First-principles data

AlF₈LiMg₂ (P4̄2₁m, no. 113) by DFT-r2SCAN → atomic volume 10.3 Å3/atom
As₂GaRh₃ (Pnma, no. 62) by r²SCAN+rVV10 → net spin moment 0.00 Bohr magnetons per atom
AlHf₂LiN₄ (Pc, no. 7) by DFT-r2SCAN → bulk modulus K 160 GPa
SrIn2As2 (P63/mmc) by DFT-HSE06 → calculated direct band gap 0.28 eV, calculated Eg^SOC 0.26 eV
AgPS (Pnma) by DFT-r2SCAN → net spin moment 0.00 Bohr magnetons per atom
dipotassium disilicate (P2₁/c, no. 14) by DFT-HSE06 → calculated direct band gap 6.16 eV
olivine-type CaGaO₄Y by DFT-HSE06 → atomic volume 14.5 Å3/atom
tellurium(IV) oxide (P2/c, no. 13) by r²SCAN+rVV10 → atomic volume 15.8 Å3/atom [lab value: TeO2 (P41212): volume 14.66 Å³/atom (diffraction)]
Cu₄K₃NaSe₄ (P3̄m1, no. 164) by optB86b-vdW → net spin moment 0.00 Bohr magnetons per atom
Na2Sn(SH)6 (R-3) by r²SCAN+rVV10 → atomic volume 17.6 Å3/atom
BaCd₁₈Se₃₆Zn₁₇ (Fmm2, no. 42) by HSEsol → calculated band gap 1.78 eV
Al₄NiY (Cmcm, no. 63) by DFT-r2SCAN → shear modulus G 66 GPa, Young's modulus 163 GPa
O₉Si₂Sr₃Zr (101̄0) surface (P3̄m1, no. 164) by DFT-r2SCAN → ionization potential 6.19 eV
HgO₇Zn₆ (P2₁, no. 4) by a fit to the RPA's screening (on r²SCAN's bands) → inverse screening length 1.36 Å⁻¹
BiF₂O₄SrTa (Pc, no. 7) by r²SCAN+rVV10 → formation energy -3.01 eV atom⁻¹
FeGaRh₂ (110) surface (Fm3̄m, no. 225) by RPBE → hydrogen adsorption energy calculated with the RPBE functional -0.47 eV
NaSrWReO8 (I-4) by DFT-HSE06 → net spin moment 0.00 Bohr magnetons per atom
NO₃TaTi₃ (Pmm2, no. 25) by DFT-r2SCAN → formation energy -2.43 eV atom⁻¹
Ho2ScHfRe4Os4 (P3m1), (20-21) surface by DFT-r2SCAN → specific surface energy 2.64 J m-2
Ni₂SnTi (110) surface (P4/mmm, no. 123), NM calculation by DFT-r2SCAN → workfunction 4.23 eV
AlO₈V₄ (R3m, no. 160), element: O by r²SCAN+U → energy to create one oxygen vacancy on a crystal facet 4.57 eV
CsRbSiTe3 (P2/m) by r²SCAN+rVV10 → atomic volume 41.9 Å3/atom
KO₂₄Si₈V₆ (001) surface (C2/m, no. 12) by DFT-r2SCAN → workfunction 4.91 eV
arsenenic acid (P1, no. 1) by r²SCAN+D4 → atomic volume 9.3 Å3/atom